First-principles data

Calculations on diamond-cubic Ge (Fd-3m, cubic) (0.5 GPa) with GFN1-xTB (tight binding) yield a volume of 24 Å³/atom. When Ge (Fd-3m) at ambient pressure is measured, the volume is 22.64 Å³/atom (298 K, diffraction).
Calculations on Pt (Fm-3m) (+3% uniaxial strain along [110]) with DFT-PBEsol yield a volume of 15 Å³/atom. When unstrained Pt (Fm-3m) is measured, the volume is 15.09 Å³/atom (diffraction).